Computed values

1. CsK5Sb2 in P3m1, no. 156: r²SCAN bulk modulus K 12 GPa
2. Mg2SSe4Zn3 in R3m, no. 160: MACE-MPA-0 (machine-learned potential) second-order elastic constant C44 18.24 GPa, isotropic Poisson ratio (VRH) 0.321, polycrystalline longitudinal sound velocity 4.524 km/s, transverse sound velocity vt of the polycrystalline aggregate 2.324 km/s, θD from elastic constants 267.3 K
3. Al3Pd7 in C2/m, no. 12, (010) plane strained biaxially by -0.8%: vdW-DF-cx DOS within ~0.2 eV of EF 0.297 states/eV per atom
4. CGa2Mn2Y2 in C2/m, no. 12: BEEF-vdW DOS within ~0.2 eV of EF 0.815 states/eV per atom, spin polarisation in the vicinity of the Fermi level -21.51 %
5. Cu2S2Se2TiZn in Ama2, no. 40: HSE magnetic moment 0.0 μB/atom
6. Co3FeMnNi3 in Cmmm, no. 65: SevenNet-l3i5 (machine-learned potential) formation energy 0.0 eV per atom
7. Cu3Ti2 in I4/mmm, no. 139, +1.5% [001]/[100] shear strain: EAM (force field) E(ε) − E(0) 0.785 meV/atom, τ 1.210 GPa
8. Cr2N in P42/mnm, no. 136: r2SCAN+rVV10 DOS within ~0.2 eV of EF 1.102 states/eV per atom, total-energy difference E − E_P-31m 75.31 meV/atom
9. Cl3CoLi in Cmc21, no. 36: rev-vdW-DF2 magnetic moment 0.6 μB/atom
10. Pb5SSe2Te2 in Imm2, no. 44, +1.5% strain along the [010] axis, no transverse cell relaxation: HSE theoretical min. direct gap 0.857 eV
11. Pt7V in Fm-3m, no. 225, under 4 GPa pressure: GGA-PBEsol DOS within ~0.2 eV of EF 1.385 states/eV per atom, spin polarisation in the vicinity of the Fermi level 27.54 %, largest local magnetic moment (spin contribution) 1.194 Bohr magnetons
12. O8Si2SnZr in I-4, no. 82, (001) plane strained biaxially by -3%: r²SCAN energy at which optical absorption first reaches 10 per micrometre 4.862 eV, spectral reflectance at 589 nm 11.33 %, RI at 589 nm 2.015, optical constant k at λ = 589 nm 0.000, RI at 193 nm 2.285, optical constant k at λ = 193 nm 0.486
13. Au2Ni3Zn3 in P-4m2, no. 115, uniaxial strain ∥ [001]: +0.75%: WC theoretical band gap Eg 0.0 eV
14. Cu4Pb4SSe4Te in P-1, no. 2: MACE-MPA-0 (machine-learned potential) lowest zone-center optical phonon frequency (negative if imaginary) 18.74 cm-1
15. Al5B2P7 in R3m, no. 160, under 4 GPa pressure: HSE theoretical min. direct gap 2.126 eV
16. C4CrMo2W in Pmm2, no. 25, Pmm2 ordered phase, 44% dissimilar pairs: SevenNet-l3i5 (machine-learned potential) V/N 10 A^3/atom
17. A15 AlNb3: r2SCAN+D3(BJ)-ATM formation energy -0.2 eV per atom [lab value: formation enthalpy -77 kJ/mol (powder, 298 K, Knudsen effusion vapour pressure)]
18. NbO4V in P21/m, no. 11: DFT-LDA DOS within ~0.4 eV of EF 0.417 states/eV per atom, spin polarisation in the vicinity of the Fermi level 48.42 %, largest local magnetic moment (spin contribution) 1.099 Bohr magnetons
19. AsGeLa4Se2 in P2/m, no. 10: r²SCAN lattice parameter a 7.576 Å, b 4.374 Å, unit cell dimension c 7.577 Å, ρ 6.040 g/cc, mean nearest-neighbour distance 3.067 Å
20. BPt6Sc2 in Fm-3m, no. 225: DFT-LDA V/N 15 A^3/atom
21. InGa2Al3P6 in R3, on the lattice of InGa2Al3As6: PET-MAD-S 1.6+D3(BJ) (machine-learned potential) bulk modulus K 51 GPa
22. Ni3PtS6 in R-3, no. 148, R-3 ordered phase, 12% dissimilar pairs: r2SCAN+rVV10 formation energy -0.4 eV per atom
23. S7SeSn3Ti in R3m, no. 160, uniaxial strain ∥ [0001]: -2%: HSE theoretical min. direct gap 1.301 eV, E(ε) − E(0) 2.599 meV/atom, uniaxial stress (+ tensile, − compressive) -1.705 GPa
24. IrLiNbTl in F-43m, no. 216, constrained to the LiNbIrAl lattice: LDA (VWN) directionally averaged hole effective mass (harmonic mean) 0.226 m0
25. CuAl8 in I4/mmm: r2SCAN+rVV10 DOS within ~0.2 eV of EF 0.305 states/eV per atom
26. BaBiCuTe3 in Cmcm, no. 63: GGA-PBEsol V/N 31 A^3/atom
27. LiY2RuO6 in C2/m: r2SCANh magnetic moment 0.3 μB/atom
28. ZrTaTi2V2Ru2 in P-4m2: r2SCAN+D3(BJ) DOS within ~0.4 eV of EF 0.741 states/eV per atom, largest local magnetic moment (spin contribution) 1.967 Bohr magnetons
29. Hg3MgS2Se2 in R3m, no. 160: DFT-LDA theoretical band gap Eg 0.0 eV
30. LuN2Zr in P4/mmm, no. 123: r2SCAN+rVV10 V/N 13 A^3/atom
31. In3O6Sc in R-3, no. 148: GGA-PBEsol V/N 13 A^3/atom
32. CdHfNi4 in F-43m, no. 216: DFT-LDA V/N 13 A^3/atom